Calculated properties

| crystal | symmetry | system | functional | remark | result | measured |
|---|---|---|---|---|---|---|
| BaSrPI | R3m | (11-20) slab, slab thickness = 9.2 Å | GGA-PBEsol | - | VBM depth below vacuum 3.28 eV | - |
| 4Hc-TaSe2 | P63mc | sheet, 2 layers | DFT-LDA | - | density of states N(E) averaged over approximately EF ± 0.2 eV 0.796 states/eV per atom | - |
| SiO2 | I41/amd | (100) slab, slab thickness = 5.3 Å | GGA-PBE | - | specific surface energy 1.14 J/m^2 | SiO2 (phase not stated): mean surface energy = 0.307 J/m² (silica) |
| BAlN2 | P3m1 | (11-20) surface, 8.6 Å film | GGA-PBEsol | - | VBM depth below vacuum 5.16 eV | - |
| ordered Ge0.5Si0.5O2 | P21 | - | DFT-LDA | - | a 4.864 Å; b-axis lattice constant 4.890 Å; unit-cell parameter c 6.865 Å | - |
| Mg4S2SeTe | Imma | - | PBE+D3(BJ) | - | calculated widest DOS gap near the Fermi level EF 0.794 eV; calculated energy gap between occupied and unoccupied states 0.794 eV | - |
| W2MoSi6 | C222 | neutral Si-on-W antisite, pure-element reservoirs, 36-atom supercell | GGA-PBE | doubtful: it includes the strain energy of another functional's geometry | ΔEf 4.33 eV | - |
| TiTaRu2 | Fm-3m | - | GGA-PBE | - | mean magnitude of the group velocity on the Fermi surface 3.583 10⁵ m/s | - |
| ordered GeSe0.5Te0.5 | P21/m | 2D sheet, N = 2 layers | rev-vdW-DF2 | - | EA 4.04 eV | - |
| CsGeBr2Cl | Cm | (010) slab, slab thickness = 16.0 Å | GGA-PBE | - | VBM depth below vacuum 5.69 eV | - |
| delafossite AgAlO2 | R-3m | (11-20) slab, slab thickness = 4.3 Å | HSE06@PBE | - | calculated VBM–CBM gap 2.82 eV | bulk AgAlO2 (R-3m): optical gap = 3.6 eV (powder, diffuse reflectance) |
| AlPSe4 | C2 | neutral Al vacancy, 36-atom cell | r²SCAN | - | total spin moment per cell 1 μB; largest local spin magnetic moment μ_spin 0.236 μB | - |
| As2Sb2S3Te3 | C2/m | (010) surface, 8.0 Å film | GGA-PBE | - | EA 3.83 eV | - |
| TiGeSi | F222 | As replacing Si, 1-in-12 replacement | GGA-PBEsol | - | density of states N(E) averaged over approximately EF ± 0.4 eV 0.345 states/eV per atom | - |
| Mg3SeO6 | R-3 | - | GGA-PBEsol | - | Hill-averaged shear modulus GH 82.98 GPa; isotropic Young's modulus in the Voigt–Reuss–Hill (VRH) scheme 208.1 GPa; elastic stiffness constant C11 261.9 GPa; elastic stiffness constant C12 82.44 GPa; elastic stiffness constant C13 87.55 GPa; elastic stiffness constant C33 231.8 GPa | - |
| ordered W0.5Mo0.5S2 | Pmma | - | HSE06@PBE | - | calculated smallest direct gap 1.921 eV | W0.5Mo0.5S2 (alloy, P63/mmc): smallest direct gap = 1.86 eV (300 K, A exciton transition energy, exciton binding not added) |
| Ag3In | Cmmm | Pt replacing Ag (site 2 of 2), 1-in-24 doping, with +0.5% equibiaxial strain parallel to (110) | revTPSS | - | density of states N(E) averaged over approximately EF ± 0.4 eV 0.294 states/eV per atom | - |
| MgGeN2 | P3m1 | neutral vacancy on the N sublattice (next to 1 Ge), 36-atom supercell | PBE0 | doubtful | total spin moment per cell 0.500 μB; largest local spin magnetic moment μ_spin 0.023 μB | - |
| ordered W0.5Mo0.5O3 | Pmc21 | 2D sheet, 1L | HSE06@PBE | doubtful | VBM depth below vacuum 9.93 eV | - |
| HfSiO4 | Cmmm | - | DFT-LDA | - | V/N 9.9 Å³/atom | HfSiO4 (I41/amd): volume = 10.73 Å³/atom (diffraction) |
| ZnCu2O3 | Pmmn | - | r²SCAN | - | density of states N(E) averaged over approximately EF ± 0.4 eV 0.349 states/eV per atom | - |
| TiNiGeSi | Pmn21 | (100) slab, slab thickness = 5.7 Å | MACE-MPA-0 (machine-learned potential) | - | specific surface energy 1.29 J/m^2 | - |
| pyrite FeS2 | Pa-3 | (001) surface, 8.0 Å film | GGA-PBE | doubtful | EA 3.99 eV | - |
| CaV2O6 | C2/m | (110) slab, slab thickness = 6.8 Å | GGA-PBEsol | - | specific surface energy 0.47 J/m^2 | - |